Q: What does GGA-PBE give for Sn3SiC4 [P-43m]?
A: The formation energy is 0.63 eV per atom.

Q: What does GGA-PBEsol give for LaRu3Si2 [P6/mmm]?
A: The formation energy is -0.65 eV per atom.

Q: What does MACE-MPA-0 (machine-learned potential) give for AuCuSnBi [P2/m]?
A: The formation energy is -0.05 eV per atom.

Q: What does MACE-MPA-0 (machine-learned potential) give for Rb2PtC2 [P-3m1]?
A: The formation energy is -0.13 eV per atom.

Q: What does GGA-PBEsol give for Ba2Hf2Se3Te3 [P-6m2]?
A: The formation energy is -1.39 eV per atom.

Q: What does GGA-PBEsol give for TaVO5 [Pm]?
A: The formation energy is -2.55 eV per atom.

Q: What does GGA-PBE give for Fe5B2Si [I4/mcm]?
A: The formation energy is -0.36 eV per atom.

Task: estimate the PBEsol+D3(BJ) result for GaAlO3 [R-3c] (remark: doubtful: it includes the strain energy of another functional's geometry).
Answer: formation energy -2.41 eV per atom

Task: estimate the r2SCAN meta-GGA result for PtCoOSe [R3m] (remark: doubtful: it includes the strain energy of another functional's geometry).
Answer: formation energy -0.40 eV per atom

Q: What does PBE+D3 give for Ga4PBi2Sb [I-42m]?
A: The formation energy is -0.11 eV per atom.

Task: estimate the GGA-PBE result for VNbO4 [Pc].
Answer: formation energy -2.57 eV per atom

Q: What does PET-OMat-S (machine-learned potential) give for Mg3FeB8 [Cmmm]?
A: The formation energy is -0.11 eV per atom.

Q: What does r2SCAN+rVV10 give for SnMoSe4 [P3m1]?
A: The formation energy is -0.36 eV per atom.

Task: estimate the SevenNet-l3i5 (machine-learned potential) result for WGeSi [P4/mmm].
Answer: formation energy -0.12 eV per atom

Q: What does GGA-PBE give for BiAlO3 [R3m] (remark: doubtful: it includes the strain energy of another functional's geometry)?
A: The formation energy is -2.08 eV per atom.

Measurements on LiTaO3 (rhombohedral, R3c) find a formation enthalpy of -1416 kJ/mol (powder, 298 K, oxide melt solution calorimetry with thermochemical cycle).
Task: estimate the MACE-MPA-0 (machine-learned potential) result for lithium tantalate (LiTaO3) [R-3] (R3 site ordering, fraction of unlike pairs = 57%).
Answer: formation energy -2.74 eV per atom

Q: What does GGA-PBEsol give for Ba2TiZrO6 [P4mm]?
A: The formation energy is -3.31 eV per atom.

Task: estimate the r2SCAN meta-GGA result for Sr2SnTiO6 [I4/m].
Answer: formation energy -3.01 eV per atom

Task: estimate the GGA-PBEsol result for LuYOsAu [F-43m] (remark: doubtful).
Answer: formation energy -0.51 eV per atom

Task: estimate the r2SCAN+D3(BJ)+SOC result for Sc3B5N8 [P3m1] (remark: doubtful: it includes the strain energy of another functional's geometry).
Answer: formation energy -0.52 eV per atom

Q: What does DFT-LDA give for HfMoO5 [Pmn2_1] (remark: doubtful: it includes the strain energy of another functional's geometry)?
A: The formation energy is -2.82 eV per atom.

Task: estimate the r2SCAN meta-GGA result for strontium aluminum tantalate (Sr2AlTaO6) [R-3] (remark: doubtful: it includes the strain energy of another functional's geometry).
Answer: formation energy -3.35 eV per atom

In experiments on SrTiO3 (Pm-3m), the formation enthalpy is -398.9 kcal/mol, or -3.46 eV/atom.
Q: What does GGA-PBE give for cubic strontium titanate (starting symmetry: Pmmm)?
A: The formation energy is -3.14 eV per atom.

Task: estimate the PW91 result for CdBi2O6 [P4_2/mnm] (remark: doubtful: it includes the strain energy of another functional's geometry).
Answer: formation energy -0.93 eV per atom